Within GFN1-xTB (tight binding), Sn<sub>3</sub>Si<sub>2</sub> (space group I4<sub>1</sub>/amd) (remark: without LO-TO splitting) is found to have a top optical phonon of 423 cm⁻¹.

Pd<sub>3</sub>Mg<sub>2</sub>Sb (space group P-3m1) was studied in r²SCAN (remark: without LO-TO splitting), where its top optical phonon equals 257 cm⁻¹.

Within r²SCAN, Cd<sub>4</sub>K<sub>2</sub>Cs<sub>2</sub>AsP<sub>3</sub> (space group Cm) (under 1 GPa pressure) (remark: without LO-TO splitting) is found to have a top optical phonon of 304 cm⁻¹.

baddeleyite-type NbNO (space group P21/c) (+1% biaxial strain in the (010) plane) was studied in r²SCAN+D3(BJ) (remark: without LO-TO splitting), where its top optical phonon equals 813 cm⁻¹.

Within DFT-LDA, B<sub>2</sub>PAs (space group P-4m2) (under 12 GPa pressure) (remark: without LO-TO splitting) is found to have a top optical phonon of 823 cm⁻¹.

Within PET-MAD-S 1.6 (machine-learned potential), Cu<sub>3</sub>Rh<sub>2</sub> (space group R-3m) ((0001) plane strained biaxially by +1.5%, remaining dimensions unchanged) (remark: without LO-TO splitting) is found to have a top optical phonon of 229 cm⁻¹.

Within GGA-PBEsol, ZnAuCuGeS<sub>4</sub> (space group I-4) (remark: without LO-TO splitting) is found to have a top optical phonon of 345 cm⁻¹.

Within GGA-PBEsol, Zn<sub>3</sub>Cd<sub>2</sub>Se<sub>3</sub>TeS (space group Cm) (remark: without LO-TO splitting) is found to have a top optical phonon of 294 cm⁻¹.

Within GGA-PBEsol, ScY2AlN4 (space group I-4) (remark: without LO-TO splitting) is found to have a top optical phonon of 623 cm⁻¹.

AlB4N5 (space group R3m) (at 10 GPa) was studied in r²SCAN (remark: without LO-TO splitting), where its top optical phonon equals 1297 cm⁻¹.

Within r²SCAN, B<sub>4</sub>PAsSb<sub>2</sub> (space group Amm2) ((010) biaxial strain, ε = +1.5%) (remark: without LO-TO splitting) is found to have a top optical phonon of 689 cm⁻¹.

La<sub>10</sub>PN (space group P2/m) was studied in r²SCAN (remark: without LO-TO splitting), where its top optical phonon equals 322 cm⁻¹.

CdFr<sub>2</sub>H<sub>4</sub> (space group I4/mmm) (shear strain of +1.8% between the [001] and [110] directions) was studied in r²SCAN (remark: without LO-TO splitting), where its top optical phonon equals 1095 cm⁻¹.

K2ThCl4IBr (space group Cm) was studied in HSE (remark: without LO-TO splitting), where its top optical phonon equals 291 cm⁻¹.

NbPt (space group Amm2) (+0.5% uniaxial strain along [001]) was studied in r²SCAN (remark: without LO-TO splitting), where its top optical phonon equals 210 cm⁻¹.

GaAs (space group P4<sub>2</sub>/mnm) ((001) plane strained biaxially by +3.6%, remaining dimensions unchanged) was studied in PET-OMat-S (machine-learned potential) (remark: without LO-TO splitting), where its top optical phonon equals 242 cm⁻¹. Measurements on unstrained GaAs (F-43m) find a highest zone-centre phonon of 269.1 cm⁻¹ (polycrystal, 295 K, micro-Raman).